Calculations on BaMg2SbBi in Cm with GGA-PBEsol (remark: doubtful) yield a total (electronic + ionic) dielectric constant of 18. With MACE-MPA-0 (machine-learned potential), we obtain for HfTiNb6 in Cmmm a lowest zone-centre optic mode frequency (negative when imaginary) of 66.35 cm⁻¹. With LDA, we obtain for InMgBr2Cl in P4/mmm (ε_[110] = +1%, uniaxial) (remark: without LO-TO splitting) a maximum zone-center phonon frequency (no LO-TO splitting) of 370 cm⁻¹. Measurements on MgCO3 (R-3c) at ambient pressure find a highest zone-centre phonon of 1446 cm⁻¹ (single crystal, Raman). Calculations on magnesite (MgCO3) (at 15 gigapascals) with r²SCAN (remark: without LO-TO splitting) yield a maximum zone-center phonon frequency (no LO-TO splitting) of 1523 cm⁻¹.